Calculated properties

Within r2SCAN, CrTi2Si6 (C222, orthorhombic) is found to have a reflectance at a wavelength of 450 nm of 48 %, a reflectance at a wavelength of 550 nm of 49 %, a reflectance at a wavelength of 633 nm of 50 % and a reflectance at a wavelength of 650 nm of 49 %.
Pt2Sc3 (P-3m1, trigonal) was studied in r2SCAN, where its Sc–Pt nearest-neighbor distance equals 2.77 Å.
PbRb2Br3Cl (Immm, orthorhombic) was studied in r2SCAN + SOC, where its spin-splitting energy ΔE (VB) equals 0.00 meV, its valence-band spin-splitting strength α_v equals 0.00 eV Å, its conduction-electron spin splitting equals 0.00 meV and its spin-splitting strength α in the conduction band equals 0.00 eV Å.
Measurements on Co2HfSn (Fm-3m) find a saturation moment per atom of 0.5025 μB (polycrystal, SQUID magnetometry). Within r2SCAN + SOC, Heusler Co2HfSn (Fm-3m) is found to have a net spin magnetization of 0.39 T.
Within r2SCAN+U, PuMnRa2O6 (Fmmm, orthorhombic) is found to have a separation of the two highest valence bands in the VBM spin channel of 0.34 eV.
Within r2SCAN, Ir2ZrY2 (Immm, orthorhombic) is found to have a volume-normalized absorption cross section of a small nanosphere in water (400–700 nm) of 15 μm²/μm³ and a volume-normalized absorption cross section of a small nanosphere in water (700–1350 nm) of 5.4 μm²/μm³.
Bi4InBa2 (I4/mmm, tetragonal) was studied in r2SCAN+rVV10, where its resistivity × MFP, worst axis equals 96.9 ×10⁻¹⁶ Ω m².
Within r2SCAN+U, Mn2SO5H2 (Pnma, orthorhombic) is found to have a magnitude of e²qQ/h at the H site of 0.295 MHz, a highest zero-field quadrupole resonance frequency of the H nuclei of 0.223 MHz, an EFG V_zz (S) of -20.0 ×10²¹ V/m², an asymmetry parameter η of the S EFG tensor of 0.02, a magnitude of e²qQ/h at the S site of 33.5 MHz and a highest zero-field quadrupole resonance frequency of the S nuclei of 16.8 MHz.
Within r2SCAN, the 119Sn Mössbauer spectrum of Sn2MnTa6 (P-62m, hexagonal) is found to have a Sn IS vs. CaSnO3 or SnO2 of 1.51 mm/s, a Sn quadrupole splitting of -0.83 mm/s, an EFG V_zz (Sn) of 10.1 ×10²¹ V/m² and an asymmetry parameter η of the Sn EFG tensor of 0.00.
Within r2SCAN, NiCr11S16 (P-1) is found to have a nickel 3d density of states at the Fermi energy per eV per nickel atom of 0.60, a chromium 3d density of states at the Fermi energy per eV per chromium atom of 0.30 and a sulfur 3p density of states at the Fermi energy per eV per sulfur atom of 0.096.
ordered LiTa0.5Nb0.5RuSi (P-4m2, tetragonal) was studied in r2SCAN shifted to the HSE06 gap, where its long-wavelength limit of the optical refractive index n_∞ equals 4.32, its ε_∞ equals 18.6, its real part of the complex refractive index at 589 nm equals 6.13, its birefringence in the long-wavelength limit equals 0.000, its birefringence at 589 nm equals 0.080 and its lowest photon energy with direct absorption coefficient α_dir ≥ 1 μm⁻¹ equals 2.12 eV.
CoNa2S2 (Ibam, orthorhombic) was studied in r2SCAN, where its second-order elastic constant C44 equals 14.7 GPa, its second-order elastic constant C55 equals 22.3 GPa and its second-order elastic constant C66 equals 17.0 GPa.
NaI2 (C2/c, monoclinic) was studied in r2SCAN+rVV10, where its density of states at the Fermi level with spin-orbit coupling equals 0.16 per eV per atom.
GeSbP (Pm, monoclinic) was studied in HSE06, where its computed smallest direct band-gap energy E_g,dir equals 0.65 eV, its computed band gap with SOC equals 0.47 eV and its computed lowest direct bandgap including spin-orbit interaction equals 0.58 eV.
Mn6Mg4TlO15 (R32, rhombohedral) was studied in r2SCAN+U, where its magnetization equals 0.86 T.
PuNaKCl6 (P-31c, trigonal) was studied in r2SCAN+U, where its Pu–Cl nearest-neighbor distance equals 2.61 Å, its Na–Cl nearest-neighbor distance equals 2.80 Å and its K–Cl nearest-neighbor distance equals 3.15 Å.
C11H18N2O3S2 (P-1) was studied in r2SCAN+rVV10, where its ΔH_f equals -0.25 eV atom⁻¹.
InHfY (P4/nmm, tetragonal) was studied in r2SCAN, where its computed band gap equals 0.00 eV.
SrCa7Mn7TiO21 (P1) was studied in r2SCAN+U, where its Ti atomic magnetic moment μ(Ti) equals 0.04 μB.
LaIr2GaP (P4/nmm) was studied in r2SCAN, where its magnitude of e²qQ/h at the Ga site equals 11.5 MHz, its highest zero-field quadrupole resonance frequency of the Ga nuclei equals 5.76 MHz, its EFG V_zz (P) equals -2.19 ×10²¹ V/m² and its asymmetry parameter η of the P EFG tensor equals 0.00.
TaHf3Ca3N8 (R-3m, rhombohedral) was studied in r2SCAN, where its net spin magnetisation including spin-orbit coupling equals 0.69 μB per formula unit.
2H-TaSe2 (P63/mmc) was studied in r2SCAN+rVV10, where its electron effective mass in the ab plane equals 0.90 mₑ and its c-axis electron effective mass equals 6.1 mₑ.
Al4Cu3PtY2 (P-4m2, tetragonal) was studied in r2SCAN, where its reflectance at a wavelength of 450 nm equals 42 %, its reflectance at a wavelength of 550 nm equals 55 %, its reflectance at a wavelength of 633 nm equals 68 % and its reflectance at a wavelength of 650 nm equals 69 %.
Within r2SCAN, BaSrCmNbO6 (P-1, triclinic) is found to have a computed band gap of 2.63 eV.